Computed values

Task: estimate the PET-OMat-S (machine-learned potential) result for the (010) surface of MoPt2-type VPt2 (space group Immm) (9.5 Å film).
Answer: γ_surf 2.5 J/m²

Q: What does PBE give for TiPtSi2 (space group Pmn2_1, no. 31)?
A: The formation energy per atom is -0.6 eV per atom.

Q: What does r²SCAN+D3(BJ) give for a two-dimensional crystal of GaS (space group P-6m2, no. 187) (4 layers thick)?
A: The computed electronic band gap is 2.0 eV.
Measurements on GaS (beta-GaS, hexagonal layered, P63/mmc) find a band gap of 2.44 eV (few layers, 10.3 nm, spectroscopic imaging ellipsometry).

Task: estimate the r2SCAN result for ordered Ge0.25Si0.75 (space group P3m1, no. 156) (biaxially strained by -1.5% in the (0001) plane) (remark: doubtful).
Answer: computed maximum gap around the Fermi energy 0.639 eV and computed E_gap (HOMO-LUMO) 0.639 eV

Q: What does PBE give for a neutral nitrogen-site vacancy (next to 6 Mo) in ordered W0.25Mo0.75N (space group P-3m1, no. 164) (32 atoms per supercell)?
A: The electronic density of states near the Fermi level (within about 0.4 eV) is 0.415 states/eV per atom.

Q: What does PET-MAD-S 1.6 (machine-learned potential) give for substitutional scandium on the zirconium site in C15 ZrV2 (space group Fd-3m, no. 227) (1/8 substitution)?
A: The energy of substitution is 0.5 eV.

Task: estimate the MACE-MPA-0 (machine-learned potential) result for MgZn2S3 (space group Cc).
Answer: formation energy per atom -1.0 eV per atom

Task: estimate the PBE result for CuAu-type In0.5Ga0.5P.
Answer: crystallographic density D_x 4.345 g/cm3, mean nearest-neighbour distance 2.449 Å, average bond length from In to its 4 closest atoms 2.554 Å and average bond length from Ga to its 4 closest atoms 2.415 Å

Task: estimate the LDA result for ordered Cd0.5Zn0.5Te0.5Se0.5 (space group R3m, no. 160).
Answer: cell volume per atom 27 Å³ per atom

Task: estimate the PET-OMat-S (machine-learned potential) result for substitutional lead on the aluminum site in C15 CaAl2 (1/32 substitution).
Answer: energy of substitution 0.3 eV

Q: What does PBE give for substitutional sulfur on the arsenic site in wurtzite AlAs (space group P6_3mc, no. 186) (1/18 substitution) (remark: doubtful)?
A: The total magnetization of the cell is 0.282 Bohr magnetons and the maximum site-projected spin moment is 0.007 Bohr magnetons.

Q: What does PBEsol give for ordered Ga0.5Al0.5Sb (space group P3m1, no. 156)?
A: The cell length a is 4.341 Å and the c is 21.21 Å.

Q: What does PBEsol give for substitutional antimony on the sulfur site in cubic ZrOS (1/8 substitution)?
A: The computed maximum gap around the Fermi energy is 1.215 eV and the computed E_gap (HOMO-LUMO) is 0.000 eV.

Task: estimate the PBE+U result for Ba2TiSnO6 (space group Fm-3m, no. 225).
Answer: CBM effective mass 0.48 mₑ

Q: What does r2SCAN give for the Be2YN2Br(11-20) surface (space group P-6m2, no. 187) (6.3 Å thick film) (remark: doubtful: the cells may differ in a second way, such as a distortion that only some of them made, so their differences needn't come from the stated change)?
A: The ionisation energy is 3.8 eV.

Q: What does LDA give for MoSeTe (space group Pm, no. 6)?
A: The directionally averaged hole effective mass (harmonic mean) is 1.308 mₑ.

Q: What does MACE-MPA-0 (machine-learned potential) give for Si3GeSn2 (space group Imm2, no. 44) (remark: without LO-TO splitting)?
A: The top zone-centre optical mode is 367 cm-1.

Q: What does PBEsol give for neutral platinum on the molybdenum site in MoPt2Si3 (space group Pmc2_1, no. 26) (supercell size: 24 atoms, reference: pure elements)?
A: The formation energy E_f is 1.1 eV.

Q: What does PBE+D3(BJ) give for a two-dimensional crystal of VSnS4 (space group P2/m, no. 10) (1L)?
A: The maximum site-projected spin moment is 0.823 Bohr magnetons.

Q: What does PBE give for the rutile VO2(100) surface (13.7 Å thick film)?
A: The total magnetic moment per atom is 0.3 μ_B/atom.

Task: estimate the LDA result for Ga3AsSb2 (space group Imm2).
Answer: formation energy per atom -0.2 eV per atom

Task: estimate the PBEsol+D3(BJ) result for a two-dimensional crystal of GeP (space group C2/m, no. 12) (1L).
Answer: ionisation energy 5.6 eV

Task: estimate the PBEsol result for orthorhombic KNbO3.
Answer: cell length a 3.963 Å, lattice parameter b 5.681 Å and c 5.698 Å
When it is measured, a = 4.007 Å (perovskite, on the paper's own axes).

Task: estimate the PBEsol result for a neutral H interstitial in NiS (space group P42/mmc) (32-atom cell).
Answer: displacement d_max of the most displaced host atom 0.141 Å